| crystal | space group | case | functional | remark | cell volume per atom [Å^3/atom] | observed |
|---|---|---|---|---|---|---|
| orthorhombic CoFe | Imma | - | MEAM (force field) | doubtful: it relaxed to a cell whose proportions differ from the given one's by over 8% | 12 | CoFe (Pm-3m): volume 11.66 Å³/atom (diffraction) |
| rhombohedral ordered Ge0.2Si0.8 | R3m | uniaxial strain ε = +2% along [0001] | PBEsol | - | 21 | - |
| trigonal In2S2Se | P-3m1 | - | PBE+D3(BJ) | - | 27 | - |
| hexagonal ThCu2 | P6/mmm | - | r2SCAN | - | 19 | volume 19.02 Å³/atom (diffraction) |
| monoclinic Ga2NP | Cm | - | PBEsol+D3 | - | 15 | - |
| A-La2O3 | - | - | PET-OMat-S (machine-learned potential) | - | 17 | La2O3 (Ia-3): volume 18.62 Å³/atom (diffraction) |
| orthorhombic Ti3Mn | Cmmm | - | PET-OMat-S (machine-learned potential) | - | 15 | - |
| trigonal TaSi3C4 | P3m1 | - | PBE | - | 12 | - |
| orthorhombic Ba3ZrTi2O9 | Pmm2 | - | rigid-ion Morse (force field) | doubtful | 14 | - |
| trigonal ordered In0.375Ga0.25Al0.375N | P3m1 | uniaxial strain ε = +2.4% along [11-20] | PBE | - | 13 | - |
| monoclinic TiWNb3Ru5 | Pm | - | PBE | - | 16 | - |
| beta-Ge3N4 | - | - | PBE | - | 13 | - |
| monoclinic Sc4N3F3 | C2 | - | PET-MAD-S 1.6 (machine-learned potential) | - | 13 | - |
| monoclinic ordered Zr0.5Ti0.5GeSi | P2 | - | MACE-MPA-0 (machine-learned potential) | - | 16 | - |
| beta-Zr2N2S | - | - | PBEsol | doubtful | 14 | volume 14.47 Å³/atom (diffraction) |
| rhombohedral PbSnSSe | R3m | - | PBEsol | - | 26 | - |
| orthorhombic ordered Sn0.5Si0.5O2 | Cmmm | - | r2SCAN | - | 10 | - |
| cubic BiFeTe3 | Pm-3m | - | PBE | - | 27 | - |
| orthorhombic FeCoPdNi | Pmmm | - | EAM (force field) | - | 12 | - |
| hcp Mg | P63/mmc | - | PBE | - | 23 | volume 23.24 Å³/atom (diffraction) |
| delafossite ScCuO2 | R-3m | - | MACE-MPA-0 (machine-learned potential) | - | 13 | volume 12.75 Å³/atom (diffraction) |
| trigonal HfSiO4 | P-3m1 | - | r2SCAN | - | 22 | HfSiO4 (I41/amd): volume 10.73 Å³/atom (diffraction) |
| tetragonal ordered Mn3Sn0.5Ge0.5C | P4/mmm | uniaxial strain ε = +1% along [001] | PBE | - | 11 | - |
| monoclinic In3NP2 | Pm | (001)-plane biaxial strain: -2.4% | PBEsol | - | 21 | - |
| rhombohedral CdSnS3 | R3m | uniaxial strain ε = +1.5% along [1-100] | PBE+D3(BJ) | - | 22 | - |
| trigonal Sn3Ge4Si5 | P3m1 | (0001)-plane biaxial strain: -0.5% | PET-OMAD-S (machine-learned potential) | - | 24 | - |
| zinc-blende ZnTe | - | - | r2SCAN+D3(BJ)+SOC | - | 28 | volume 28.08 Å³/atom (diffraction) |
| RbFeZr2O6 | Amm2 | - | PBEsol | not the ground state | 14 | - |
| InBi | Fm-3m | - | r2SCAN | - | 31 | InBi (P4/nmm): volume 29.88 Å³/atom (diffraction) |
| L10 PdFe | - | - | PBE | - | 14 | - |
| trigonal In3P2As | P3m1 | - | PET-OMAD-S (machine-learned potential) | - | 26 | - |
| orthorhombic ordered PbZr0.5Ti0.5O3 | Amm2 | - | AM05 | doubtful | 14 | - |